compound & symmetry & functional & remark & V/N [Å³/atom] & experimental value \\
\hline
Zn2CaSrO4 & Pmn2_1 & rigid-ion Morse (force field) & - & 13.0 & - \\
SrNi4In2 & I4/mcm & r2SCAN & - & 17.4 & - \\
Pd2Ni2ZrHf2As4 & Fmm2 & HSE06 & - & 18.6 & - \\
Mg4Hg2SSe5 & Cm & r2SCAN & - & 26.7 & - \\
Ir2Hf2Ca & Fmmm & r2SCAN & - & 21.9 & - \\
Ca6SrBaSe8 & Imm2 & PBEsol & - & 27.4 & - \\
HgCdPdK2Cl8 & Cm & PBEsol & - & 25.3 & - \\
CaCu2SiSe4 & I222 & PBEsol+D3(BJ) & - & 19.9 & - \\
CsRbV2N4 & F-43m & vdW-DF-cx & - & 17.8 & - \\
Cs2AuAs & Cmcm & PBEsol & - & 34.9 & - \\
Al3Ga2PSb3As & C2 & HSE06 & - & 25.9 & - \\
sulvanite VCu3S4 & - & r2SCAN & - & 19.4 & volume 19.59 Å³/atom (diffraction) \\
MgCsP & P4/nmm & PBEsol & - & 28.2 & - \\
CdZnCa2As2 & P2/m & MACE-MPA-0 (machine-learned potential) & - & 24.9 & - \\
CdZn5B2P2O14 & P1 & r2SCAN & - & 11.3 & - \\
Ca2TeCl2 & P-3m1 & LDA & - & 25.8 & - \\
Cu2Ag7 & P-1 & r2SCAN & - & 16.0 & - \\
LiKS & P4/nmm & r2SCAN & - & 21.5 & - \\
Cd6S4TeSe & C2 & PET-OMAD-S+D3(BJ) (machine-learned potential) & - & 20.6 & - \\
Mo2Cu2O7 & P-1 & PBEsol & - & 12.1 & - \\
AuAg5CuPd & Fmm2 & PET-OMAD-S (machine-learned potential) & - & 15.7 & - \\
L12 Co3V & - & SevenNet-l3i5 (machine-learned potential) & - & 10.9 & Co3V (P6/mmm): volume 11.21 Å³/atom (diffraction) \\
RuRh2Pt & P4mm & r2SCAN & - & 14.1 & - \\
MnSe & P6_3mc & r2SCAN & not the ground state & 26.0 & volume 24.70 Å³/atom (diffraction) \\
Cu4TaCd & F-43m & PET-OMAD-S (machine-learned potential) & - & 13.4 & - \\
SrPd4Si2 & P42/mnm & PBEsol & - & 16.6 & - \\
CuAgCa4N2 & Amm2 & r2SCAN+D3(BJ) & - & 19.2 & - \\
AlGa2AsTe3 & Cm & PBEsol & - & 28.1 & - \\
PtK2Sb2 & Cmcm & PET-OMat-S (machine-learned potential) & - & 33.6 & - \\
Sr2MgIn2 & P4/mbm & PBEsol & - & 32.2 & - \\
Al2Ni2Y & I4/mmm & PET-OMat-S (machine-learned potential) & - & 16.4 & - \\
ScVB4 & P6/mmm & PBEsol & - & 8.6 & - \\